Simulation summary

Al2CuMn (P4/mmm); HSE06; computed energy gap 0.00 eV
ZrSi2-type HfSi2, +0.5% equibiaxial strain in (010); r2SCAN; distance from Hf to its farthest first-shell neighbor 2.949 angstrom; out-of-plane strain ε_⊥ for the (010) orientation -0.431 %
Fe3Se4 (Fd-3m), at p = 5 GPa; HSE06 (remark: doubtful: the cell isn't fully relaxed); computed energy gap 0.00 eV; vs measured: Fe3Se4 (C2/m) at ambient pressure: band gap = 0 eV (metallic, no gap)
CuSnZr (P-6m2); r2SCAN; DOS near E_F (about ±0.2 eV) 0.408 states/eV per atom; Drude plasma energy ħω_p averaged over directions 1.729 eV; ħω_p,ab 1.620 eV; ħω_p,c 1.929 eV; product of resistivity and electron mean free path, averaged over directions 41.30 10⁻¹⁶ Ω m²; in-plane ρλ product 45.53 10⁻¹⁶ Ω m²